Simulation summary

V₂MoS₈ (vanadium molybdenum sulfide) (Cmm2), at 1 GPa
functional: r²SCAN+D3(BJ)
a-axis lattice constant: 4.343 Å
unit cell dimension b: 22.17 Å
lattice constant c: 5.636 Å
D_calc: 2.780 g/cm³
mean distance to the closest neighbouring atom: 2.140 Å
shortest S–neighbor distance in the first coordination shell: 2.004 Å

Al₂Ti₂O₇ (aluminum titanium oxide) (C2/c), at 6 GPa
functional: DFT (r2SCAN)
a-axis lattice constant: 6.524 Å
unit cell dimension b: 7.888 Å
lattice constant c: 10.07 Å
D_calc: 3.526 g/cm³
mean distance to the closest neighbouring atom: 1.774 Å
shortest O–neighbor distance in the first coordination shell: 1.741 Å

YPt₂B₂C (I4/mmm), +1% uniaxial strain along [001]
functional: DFT (r2SCAN)
a-axis lattice constant: 3.767 Å
lattice constant c: 10.91 Å
D_calc: 10.99 g/cm³
mean distance to the closest neighbouring atom: 1.937 Å
shortest C–neighbor distance in the first coordination shell: 1.480 Å
distance from C to its farthest first-shell neighbor: 1.480 Å
experimental value: unstrained YPt2B2C (I4/mmm): a = 3.79, c = 10.71 Å

Pt-Fe-Ni compound PtFe₄Ni₃ (C2)
functional: DFT-PBEsol
a-axis lattice constant: 5.068 Å
unit cell dimension b: 10.14 Å
lattice constant c: 4.369 Å
D_calc: 10.72 g/cm³
mean distance to the closest neighbouring atom: 2.458 Å
conventional unit cell angle β: 124.9 deg

tetragonal SrSnO₃ (I4/mcm)
functional: hybrid DFT (HSE06)
a-axis lattice constant: 5.676 Å
lattice constant c: 8.216 Å
D_calc: 6.382 g/cm³
mean distance to the closest neighbouring atom: 2.160 Å
shortest O–neighbor distance in the first coordination shell: 2.049 Å
distance from O to its farthest first-shell neighbor: 2.054 Å
experimental value: SrSnO3 (orthorhombic, Pnma): density 6.56 g/cm³ (powder, X-ray density)

BaTi₂O₅ (barium titanium oxide) (C2/m)
functional: DFT (r2SCAN)
a-axis lattice constant: 16.97 Å
unit cell dimension b: 3.892 Å
lattice constant c: 9.514 Å
D_calc: 5.096 g/cm³
mean distance to the closest neighbouring atom: 1.980 Å
conventional unit cell angle β: 103.1 deg
experimental value: BaTi2O5 (monoclinic, C2): density 5.2 g/cm³ (single crystal)

Mg-Mn-Pd compound MgMnPd₆ (I4mm)
functional: DFT (r2SCAN)
a-axis lattice constant: 3.921 Å
lattice constant c: 15.70 Å
D_calc: 9.878 g/cm³
mean distance to the closest neighbouring atom: 2.754 Å

Sr₂Zn₃Ga₄Si (strontium zinc gallium silicide) (P4̄m2), +1.6% biaxial strain in the (001) plane
functional: DFT (r2SCAN)
a-axis lattice constant: 4.389 Å
lattice constant c: 10.64 Å
D_calc: 5.496 g/cm³
mean distance to the closest neighbouring atom: 2.718 Å
shortest Ga–neighbor distance in the first coordination shell: 2.522 Å
distance from Ga to its farthest first-shell neighbor: 2.604 Å

Sr₂Mn₃Bi₂O₂ (strontium manganese bismuth oxide) (I4/mmm), spins ferromagnetic
functional: DFT-PBEsol
a-axis lattice constant: 4.036 Å
lattice constant c: 20.42 Å
D_calc: 7.887 g/cm³
mean distance to the closest neighbouring atom: 2.434 Å
experimental value: Sr2Mn3Bi2O2 (I4/mmm): a = 4.28 Å

Mn-Ni-Pd-Al compound Mn₂NiPdAl₄ (Pmmm)
functional: DFT-PBEsol
a-axis lattice constant: 2.817 Å
unit cell dimension b: 6.404 Å
lattice constant c: 11.31 Å
D_calc: 6.235 g/cm³
mean distance to the closest neighbouring atom: 2.530 Å
shortest Mn–neighbor distance in the first coordination shell: 2.544 Å

Rb₃ErV₂O₈ (rubidium erbium vanadium oxide) (P3̄m1), +2.4% biaxial strain in the (11-20) plane
functional: DFT-PBEsol
remark: not the ground state
a-axis lattice constant: 6.045 Å
lattice constant c: 7.980 Å
D_calc: 4.372 g/cm³
mean distance to the closest neighbouring atom: 2.006 Å
shortest Er–neighbor distance in the first coordination shell: 2.231 Å
distance from Er to its farthest first-shell neighbor: 2.268 Å

Ta-Ag-Au compound Ta₁₆AgAu (C2/m)
functional: DFT (r2SCAN)
a-axis lattice constant: 10.28 Å
unit cell dimension b: 9.683 Å
lattice constant c: 6.876 Å
D_calc: 16.48 g/cm³
mean distance to the closest neighbouring atom: 2.836 Å
conventional unit cell angle β: 109.6 deg

ordered HfSe₀.₇₅Te₁.₂₅, two-dimensional structure
functional: DFT (r2SCAN)
a-axis lattice constant: 3.917 Å
unit cell dimension b: 13.55 Å
mean distance to the closest neighbouring atom: 2.757 Å
thickness between the outermost atoms: 3.642 Å
shortest Se–neighbor distance in the first coordination shell: 2.662 Å
distance from Se to its farthest first-shell neighbor: 2.674 Å

ordered Sr₀.₇₅Ca₀.₂₅O (Pm3̄m)
functional: DFT-PBEsol
a-axis lattice constant: 5.058 Å
D_calc: 4.709 g/cm³
mean distance to the closest neighbouring atom: 2.529 Å

As₂Se₃ (C2/m), at 3 GPa
functional: HSE06+D3
a-axis lattice constant: 13.03 Å
unit cell dimension b: 3.674 Å
lattice constant c: 9.159 Å
D_calc: 5.886 g/cm³
mean distance to the closest neighbouring atom: 2.469 Å
shortest Se–neighbor distance in the first coordination shell: 2.412 Å
experimental value: As2Se3 (C2/m): a = 13.37, b = 3.73, c = 9.31 Å (powder, diffraction, on the paper's own axes); As2Se3 (amorphous) at ambient pressure: density 4.65 g/cm³

YMnFeSi₂ (yttrium manganese iron silicide) (F222), at 3 GPa
functional: DFT-PBEsol
a-axis lattice constant: 5.394 Å
unit cell dimension b: 9.940 Å
lattice constant c: 16.27 Å
D_calc: 5.843 g/cm³
mean distance to the closest neighbouring atom: 2.412 Å
shortest Fe–neighbor distance in the first coordination shell: 2.269 Å

ordered Hf₀.₅Zr₀.₅O₂ (P4̄m2), +1.2% biaxial strain in the (001) plane
functional: DFT-PBEsol
a-axis lattice constant: 3.612 Å
lattice constant c: 5.130 Å
D_calc: 8.280 g/cm³
mean distance to the closest neighbouring atom: 2.078 Å
shortest Zr–neighbor distance in the first coordination shell: 2.084 Å
distance from Zr to its farthest first-shell neighbor: 2.084 Å

SnGe₂C₄Si (I4̄)
functional: hybrid DFT (HSE06)
a-axis lattice constant: 4.622 Å
lattice constant c: 9.222 Å
D_calc: 5.733 g/cm³
mean distance to the closest neighbouring atom: 1.954 Å

Ir₂Ni₂Ge₃Si (Pm), +1.5% biaxial strain in the (010) plane
functional: DFT (r2SCAN)
a-axis lattice constant: 5.324 Å
unit cell dimension b: 3.505 Å
lattice constant c: 6.236 Å
D_calc: 10.67 g/cm³
mean distance to the closest neighbouring atom: 2.405 Å
shortest Si–neighbor distance in the first coordination shell: 2.384 Å

Ge₄S₂SeTe (R3m), R3m order with 40% unlike pairs
functional: DFT (r2SCAN)
a-axis lattice constant: 3.908 Å
lattice constant c: 42.51 Å
D_calc: 4.973 g/cm³
mean distance to the closest neighbouring atom: 2.616 Å

Pb₂SiGe₂ (Cm), -2% uniaxial strain along [100]
functional: DFT (r2SCAN)
a-axis lattice constant: 22.21 Å
unit cell dimension b: 4.249 Å
lattice constant c: 6.242 Å
D_calc: 6.861 g/cm³
mean distance to the closest neighbouring atom: 2.530 Å
shortest Ge–neighbor distance in the first coordination shell: 2.380 Å

CoNiGeSi (Pm)
functional: DFT (r2SCAN)
a-axis lattice constant: 5.163 Å
unit cell dimension b: 3.285 Å
lattice constant c: 5.837 Å
D_calc: 7.326 g/cm³
mean distance to the closest neighbouring atom: 2.283 Å
conventional unit cell angle β: 90.13 deg

Ta-Co-Ni-Al compound TaCoNiAl₅ (Pmm2)
functional: DFT (r2SCAN)
a-axis lattice constant: 3.602 Å
unit cell dimension b: 3.794 Å
lattice constant c: 8.080 Å
D_calc: 6.519 g/cm³
mean distance to the closest neighbouring atom: 2.564 Å

ordered Hf₀.₅Zr₀.₅N (P6̄m2)
functional: DFT (r2SCAN)
a-axis lattice constant: 3.164 Å
lattice constant c: 5.459 Å
D_calc: 10.44 g/cm³
mean distance to the closest neighbouring atom: 2.274 Å